{"formula": "PtHgIn", "sg": "#156", "case": "(0001) biaxial strain, ε∥ = -3.6%, ε⊥ = 0", "xc": "LDA", "near-Fermi-level density of states (DOS, window half-width ≈ 0.2 eV) [states/eV per atom]": 0.386}
{"formula": "Ga2NAs", "sg": "P3m1", "case": "+2% uniaxial strain along [11-20], other dimensions held", "xc": "PBE", "near-Fermi-level density of states (DOS, window half-width ≈ 0.2 eV) [states/eV per atom]": 0.141, "strain-induced change in total energy [meV atom⁻¹]": 2.863, "uniaxial stress (tension positive) [GPa]": 2.545}
{"formula": "dhcp lanthanum", "xc": "PBEsol", "near-Fermi-level density of states (DOS, window half-width ≈ 0.2 eV) [states/eV per atom]": 1.590}
{"formula": "Cu2SeTe", "sg": "#187", "case": "uniaxially strained by -1.6% along [0001]", "xc": "r²SCAN", "near-Fermi-level density of states (DOS, window half-width ≈ 0.2 eV) [states/eV per atom]": 0.569, "Fermi-surface average of vF [10⁵ m/s]": 6.453, "strain-induced change in total energy [meV atom⁻¹]": 0.553, "uniaxial stress (tension positive) [GPa]": -0.736}
{"formula": "HfSnSe4", "case": "sheet", "xc": "PW91", "near-Fermi-level density of states (DOS, window half-width ≈ 0.2 eV) [states/eV per atom]": 0.191}
{"formula": "Co5Cu3", "sg": "#187", "case": "biaxially strained by +2.4% in the (0001) plane", "xc": "AM05", "near-Fermi-level density of states (DOS, window half-width ≈ 0.2 eV) [states/eV per atom]": 0.865, "spin polarization ratio near the Fermi energy [%]": -61.17, "highest spin moment of any atom [μB]": 1.699}
{"formula": "CaZn2Sb2", "sg": "#164", "xc": "SCAN", "near-Fermi-level density of states (DOS, window half-width ≈ 0.2 eV) [states/eV per atom]": 0.034}
{"formula": "NiCu2Al", "sg": "F-43m", "xc": "WC", "near-Fermi-level density of states (DOS, window half-width ≈ 0.2 eV) [states/eV per atom]": 0.398, "Fermi-surface average of vF [10⁵ m/s]": 8.125}
{"formula": "HfTiNb2N4", "sg": "#25", "xc": "r²SCAN", "near-Fermi-level density of states (DOS, window half-width ≈ 0.2 eV) [states/eV per atom]": 0.432}
{"formula": "Zr5C2N3", "sg": "#12", "xc": "WC", "near-Fermi-level density of states (DOS, window half-width ≈ 0.2 eV) [states/eV per atom]": 0.255}
{"formula": "rock-salt zirconium nitride", "case": "at a pressure of 7.5 GPa", "xc": "r²SCAN", "near-Fermi-level density of states (DOS, window half-width ≈ 0.2 eV) [states/eV per atom]": 0.317, "Fermi-surface average of vF [10⁵ m/s]": 10.64, "direction-averaged ωp [eV]": 9.094, "directionally averaged resistivity–mean free path product [10⁻¹⁶ Ω m²]": 6.558, "observed": "ZrN (Fm-3m): plasma energy = 8.08 eV (film, Drude-Lorentz fit to a published dielectric function)"}
{"formula": "ZnPbF6", "sg": "P4/mmm", "xc": "LDA+U", "remark": "doubtful", "near-Fermi-level density of states (DOS, window half-width ≈ 0.2 eV) [states/eV per atom]": 0.374}
{"formula": "Fe3NiB4", "sg": "#6", "case": "biaxially strained by +0.8% in the (010) plane", "xc": "PBE", "near-Fermi-level density of states (DOS, window half-width ≈ 0.2 eV) [states/eV per atom]": 0.574, "spin polarization ratio near the Fermi energy [%]": -57.11, "highest spin moment of any atom [μB]": 1.074, "strain-induced change in total energy [meV atom⁻¹]": 1.184, "mean in-plane stress σ∥ (positive = tensile) [GPa]": 3.326}
{"formula": "MoMn5Ir2", "sg": "#38", "case": "biaxially strained by -1.6% in the (010) plane", "xc": "PBE", "near-Fermi-level density of states (DOS, window half-width ≈ 0.2 eV) [states/eV per atom]": 1.151}
{"formula": "L10 NiFe", "case": "uniaxially strained by +1.5% along [100]", "xc": "TPSS", "near-Fermi-level density of states (DOS, window half-width ≈ 0.2 eV) [states/eV per atom]": 0.610, "Fermi-surface average of vF [10⁵ m/s]": 4.877, "spin polarization ratio near the Fermi energy [%]": -41.93, "highest spin moment of any atom [μB]": 2.603, "observed": "unstrained Fe0.5Ni0.5 (alloy, Fm-3m): ordered moment = 2.6 μB (for Fe, neutron diffraction and magnetometry)"}
{"formula": "NbRu", "sg": "P4/mmm", "xc": "r²SCAN", "near-Fermi-level density of states (DOS, window half-width ≈ 0.2 eV) [states/eV per atom]": 1.066, "Fermi-surface average of vF [10⁵ m/s]": 4.985}
{"formula": "TaNb3C2N2", "sg": "#8", "case": "uniaxially strained by +2% along [010]", "xc": "LDA", "near-Fermi-level density of states (DOS, window half-width ≈ 0.2 eV) [states/eV per atom]": 0.424, "strain-induced change in total energy [meV atom⁻¹]": 1.694, "uniaxial stress (tension positive) [GPa]": 2.281}
{"formula": "CaCd2AsBi", "sg": "#156", "xc": "PBEsol", "near-Fermi-level density of states (DOS, window half-width ≈ 0.2 eV) [states/eV per atom]": 0.050}
{"formula": "Pb2ZrNbO6", "sg": "#123", "xc": "PBEsol", "near-Fermi-level density of states (DOS, window half-width ≈ 0.2 eV) [states/eV per atom]": 0.325}
{"formula": "rock-salt HfC", "sg": "Fm-3m", "case": "+1% biaxial strain in the (110) plane", "xc": "optB88-vdW", "near-Fermi-level density of states (DOS, window half-width ≈ 0.2 eV) [states/eV per atom]": 0.141, "strain-induced change in total energy [meV atom⁻¹]": 4.069, "mean in-plane stress σ∥ (positive = tensile) [GPa]": 5.103}
{"formula": "AuGaOS", "sg": "#156", "xc": "PBEsol", "near-Fermi-level density of states (DOS, window half-width ≈ 0.2 eV) [states/eV per atom]": 0.481, "Fermi-surface average of vF [10⁵ m/s]": 2.463}
{"formula": "RuCoNiSi6", "sg": "I4mm", "xc": "PBE", "near-Fermi-level density of states (DOS, window half-width ≈ 0.2 eV) [states/eV per atom]": 0.346}
{"formula": "NaCl-type indium phosphide", "case": "at the lattice parameters of InAs", "xc": "r²SCAN", "near-Fermi-level density of states (DOS, window half-width ≈ 0.2 eV) [states/eV per atom]": 0.569, "Fermi-surface average of vF [10⁵ m/s]": 6.649}
{"formula": "TiAl (titanium aluminide)", "sg": "#187", "xc": "PBE", "near-Fermi-level density of states (DOS, window half-width ≈ 0.2 eV) [states/eV per atom]": 1.282, "Fermi-surface average of vF [10⁵ m/s]": 2.929}
{"formula": "GaCrP", "sg": "#189", "xc": "PBEsol", "near-Fermi-level density of states (DOS, window half-width ≈ 0.2 eV) [states/eV per atom]": 0.780, "spin polarization ratio near the Fermi energy [%]": -3.39, "highest spin moment of any atom [μB]": 0.445}
{"formula": "CoNiCu", "sg": "#156", "xc": "r²SCAN", "near-Fermi-level density of states (DOS, window half-width ≈ 0.2 eV) [states/eV per atom]": 0.884, "Fermi-surface average of vF [10⁵ m/s]": 3.493, "spin polarization ratio near the Fermi energy [%]": -67.67, "highest spin moment of any atom [μB]": 1.968}
{"formula": "Ag2CuAl2", "sg": "#71", "xc": "LDA", "near-Fermi-level density of states (DOS, window half-width ≈ 0.2 eV) [states/eV per atom]": 0.294}
{"formula": "NiAs-type titanium monoantimonide", "case": "at the lattice parameters of PtSb", "xc": "PBEsol", "remark": "doubtful", "near-Fermi-level density of states (DOS, window half-width ≈ 0.2 eV) [states/eV per atom]": 0.641}
{"formula": "face-centered cubic lead", "xc": "PBEsol", "near-Fermi-level density of states (DOS, window half-width ≈ 0.2 eV) [states/eV per atom]": 0.491, "Fermi-surface average of vF [10⁵ m/s]": 14.29}
{"formula": "FeCo3", "sg": "P4/mmm", "case": "-1% biaxial strain in the (001) plane", "xc": "PBEsol", "near-Fermi-level density of states (DOS, window half-width ≈ 0.2 eV) [states/eV per atom]": 1.069, "Fermi-surface average of vF [10⁵ m/s]": 3.232, "spin polarization ratio near the Fermi energy [%]": -58.11, "highest spin moment of any atom [μB]": 2.399, "strain-induced change in total energy [meV atom⁻¹]": 1.987, "mean in-plane stress σ∥ (positive = tensile) [GPa]": -3.001}
{"formula": "PdGe (palladium monogermanide)", "sg": "#194", "xc": "vdW-DF-C09", "remark": "doubtful: it relaxed to a cell whose proportions differ from the given one's by over 8%", "near-Fermi-level density of states (DOS, window half-width ≈ 0.2 eV) [states/eV per atom]": 0.377, "Fermi-surface average of vF [10⁵ m/s]": 9.137}
{"formula": "Sc2CuS3Se", "sg": "#187", "case": "ε = +1.5% along [11-20], all other strain components zero", "xc": "LDA", "near-Fermi-level density of states (DOS, window half-width ≈ 0.2 eV) [states/eV per atom]": 0.437, "highest spin moment of any atom [μB]": 0.000, "strain-induced change in total energy [meV atom⁻¹]": 1.930, "uniaxial stress (tension positive) [GPa]": 1.971}